A15 Nb$_3$Si by PBE -> longitudinal sound speed in the polycrystalline material 6.168 km/s, polycrystalline transverse sound velocity 3.267 km/s, Debye characteristic temperature from elastic data 425.3 K; vs experiment: Debye temperature 310 K (A15)
InGaAsSb [Pmm2] by PBEsol+D3(BJ) -> lowest zone-center optical phonon frequency (negative if imaginary) 40.27 1/cm
C$_2$Si$_3$ [Cm, monoclinic], -3.6% uniaxial strain along [100] by Tersoff (force field) -> energy relative to the unstrained structure 23.68 meV/atom, uniaxial stress (tension positive) -17.46 GPa
InGa$_4$P$_3$As$_2$ [R3m, rhombohedral], -1% biaxial strain in the (10-10) plane by PBE -> calculated minimum direct band gap 0.860 eV
Ir2PtNiSi4 [Pm] by MACE-MPA-0 (machine-learned potential) -> formation enthalpy -0.65 eV atom⁻¹
AlB5N5As [Cm] by PBE+D3(BJ) -> formation enthalpy -0.86 eV atom⁻¹
hafnium platinum silicide HfPtSi$_2$ [Pmn2$_1$, orthorhombic], -3.6% biaxial strain in the (001) plane, other dimensions held by rev-vdW-DF2 -> average DOS within approximately ±0.2 eV of the Fermi level 0.272 states/eV per atom
zirconium hafnium nitride Zr$_2$Hf$_3$N$_5$ [I4/mmm, tetragonal] by PET-OMat-S (machine-learned potential) -> incompressibility 247 GPa
SnGe$_5$N$_8$ [Pm, monoclinic], -3.6% biaxial strain in the (001) plane by r2SCAN -> energy relative to the unstrained structure 33.55 meV/atom, mean in-plane normal stress in the tension-positive convention -11.45 GPa
ZrTiO4 [P21/m] by SevenNet-l3i5 (machine-learned potential) -> cell volume per atom 12.0 Å3/atom
sodium oxide Na$_2$O [P6$_3$/mmc, hexagonal] by PBE -> cell volume per atom 13.7 Å3/atom; vs experiment: Na2O (Fm-3m): volume 14.25 Å³/atom (diffraction)
IrCo2NiSi8 [C2/m] by r2SCAN -> cell volume per atom 13.2 Å3/atom
Sb$_3$N$_5$ [Cmcm, orthorhombic], +2.4% uniaxial strain along [001] by PBEsol -> length of lattice vector a 3.969 Å, unit cell dimension b 10.56 Å, c-axis length 10.62 Å, ρ 6.498 g/cm^3, average nearest-neighbor distance 2.058 Å, shortest bond length from N to its first coordination sphere 2.021 Å
gold copper manganese antimonide AuCuMn$_2$Sb$_2$ [Cm, monoclinic] by RPBE -> total magnetic moment per atom 0.00 Bohr magnetons per atom
molybdenum tungsten sulfide Mo$_3$WS$_8$ [Pmm2, orthorhombic] by LDA (remark: doubtful: it includes the strain energy of another functional's geometry) -> formation enthalpy -1.09 eV atom⁻¹
intermetallic MoCo$_2$Al [P4/mmm, tetragonal] by SevenNet-l3i5 (machine-learned potential) (remark: without LO-TO splitting) -> maximum zone-center phonon frequency (no LO-TO splitting) 312 1/cm
SnSi$_3$C$_4$ [P$\bar{4}$3m, cubic], -0.8% uniaxial strain along [111] by HSE06@PBE -> calculated electronic band gap 2.45 eV
β1-NiZn, +1.5% uniaxial strain along [100] by LDA -> average DOS within approximately ±0.2 eV of the Fermi level 0.303 states/eV per atom
Pb$_5$Si$_3$C$_4$ [Pm, monoclinic] by LDA (remark: doubtful: it includes the strain energy of another functional's geometry) -> formation enthalpy 0.96 eV atom⁻¹
alpha-GeTe [R3m], -0.8% biaxial strain in the (10-10) plane by PBEsol -> c-axis length 10.36 Å, ρ 6.454 g/cm^3, average nearest-neighbor distance 2.817 Å, shortest bond length from Te to its first coordination sphere 2.817 Å, longest center-to-vertex distance in the Te coordination polyhedron 3.099 Å, out-of-plane strain normal to (10$\bar{1}$0) 0.512 %; vs experiment: unstrained GeTe (R3m): density 6.2 g/cm³; unstrained GeTe (rhombohedral, R3m): a = 4.156, c = 10.663 Å
B$_6$N$_5$P [P$\bar{6}$m2, hexagonal] by GFN1-xTB (tight binding) -> cell volume per atom 10.1 Å3/atom
titanium tin sulfide TiSn$_3$S$_8$ [Pm, monoclinic] by PBE+D3(BJ) -> cell volume per atom 21.7 Å3/atom
C14 HfAl2 [P63/mmc], +3% biaxial strain in the (0001) plane, other dimensions held by MACE-MPA-0 (machine-learned potential) -> energy relative to the unstrained structure 30.77 meV/atom, mean in-plane normal stress in the tension-positive convention 8.549 GPa
monoclinic HfO2 [P21/c] by PBE -> minimum pair distance r$_{min}$ around Hf sites 2.060 Å